First-principles data

PBE run on Mg₃Pd (Fm3̄m) finished: volume = 18.4 A^3/atom [lab value: Mg3Pd (P63cm): volume 19.39 Å³/atom (293 K, diffraction)]